At the DFT-PBEsol level, Sr3Sc2Cu2O5S2 (space group I4/mmm) shows a lattice parameter along the a axis of 4.041 Å and a lattice parameter c of 25.56 Å. As measured, it has a = 4.07, c = 26.02 Å (powder X-ray diffraction).

At the MACE-MPA-0 (machine-learned potential) level, orthorhombic WMoN (space group Imma, #74) shows an atomic volume of 12.2 A^3/atom.

At the DFT-PBE level, rhombohedral ScAlO3 (scandium aluminate) (space group R3c, #161) shows a calculated E_g of 4.67 eV.

According to PBE+D3, In2Ga3AlAs3P3 (space group P1) has an electron band mass of 0.06 mₑ.

According to PW91, tetragonal MnFePdNi (110) (space group P4mm, #99) (3.8 Å thick) has a total magnetic moment per atom of 2.05 μB per atom.

At the DFT-PBE level, tetragonal Fe8PbSbAs2 (space group I4mm, #107) shows a total magnetic moment per atom of 1.49 μB per atom.

According to DFT-PBEsol, monoclinic ordered Hf0.5TiZr1.5N2 (space group Cm, #8) has a mean interatomic distance between hafnium and its 3 nearest neighbouring atoms of 2.170 Å and a mean interatomic distance between titanium and its 3 nearest neighbouring atoms of 2.118 Å.

At the DFT (r2SCAN) level, Sb substituting for Mg (next to 6 Te) in CdMg4SeTe4 (space group R-3m) (25% Sb) shows an electronic DOS in a window of about ±0.4 eV centered on the Fermi energy of 0.184 states/eV per atom.

At the DFT-PBE level, orthorhombic TiIrO4 (space group Cmmm, #65) shows an electronic DOS in a window of about ±0.4 eV centered on the Fermi energy of 0.380 states/eV per atom.

At the DFT (r2SCAN) level, monoclinic Au3CuSn4 (100) (space group C2/m, #12) (16.1 Å thick) shows a vacuum work function of 4.58 eV.

According to DFT (r2SCAN), tetragonal MgSc2Ga2 (100) (space group P4/mbm, #127) (10.8 Å thick) has a vacuum work function of 3.56 eV.

At the DFT-PBEsol level, the (11-20) surface plane of trigonal CuInO2 (copper indium oxide) (space group P3m1, #156) (5.1 Å thick) shows a vacuum work function of 4.76 eV.

At the PBE+D3(BJ) level, a 2D form of monoclinic PtPdTe2Se2 (space group Pm, #6) (2 ML) shows a mean nearest-neighbor separation of 2.587 Å, a thickness t measured between outermost atomic centres of 7.694 Å and a mean interlayer distance of 4.974 Å.

At the rev-vdW-DF2 level, a sheet of Ni2SSe (space group P4mm) (5 layers) (remark: doubtful) shows a cleavage energy of 0.58 J/m^2.

According to DFT-PBEsol, a sheet of WSe2 has a valence band maximum below the vacuum level of 5.14 eV.

At the GFN1-xTB (tight binding) level, monoclinic Si2Ge (space group Pm, #6) shows a calculated E_g of 0.00 eV.

According to DFT-PBE, monoclinic CoAl2 (001) (space group P2/m, #10) (12.7 Å thick) has a mean nearest-neighbor separation of 2.499 Å, a film thickness t from the outermost nuclear positions of 11.15 Å and a min. internuclear distance of 2.453 Å.

At the HSE06@PBE level, a 2D form of 1T-SnSSe (2 ML) shows a calculated E_g^dir of 1.874 eV.

According to DFT (LDA), a 2D form of 2H-WSSe (3 ML) (remark: doubtful) has a valence band maximum below the vacuum level of 4.04 eV.

According to PW91, orthorhombic NbMo (100) (space group Cmmm, #65) (12.8 Å thick) has a vacuum work function of 3.78 eV.

At the rSCAN level, trigonal SnGe2SeTe2 (11-20) (space group P3m1, #156) (6.3 Å thick) shows an E_vac − E_CBM of 4.29 eV.

According to GFN1-xTB (tight binding), SnSi (space group Imm2) has an atomic volume of 27.0 A^3/atom.

According to MACE-MPA-0 (machine-learned potential), rhombohedral ScAlCTe (11-20) (space group R3m, #160) (3.8 Å thick) has an E_surf of 0.17 J/m^2.

At the DFT-PBE level, the (11-20) surface of InAlN2 (space group P3m1) (5.0 Å film) shows a calculated E_g^dir of 0.666 eV. Measurements on Al0.5In0.5N (alloy, wurtzite, P63mc) find an optical gap of 2.56 eV (film, sputtered on sapphire, degenerate n-type 10^20-10^21 cm-3, Burstein-Moss shifted).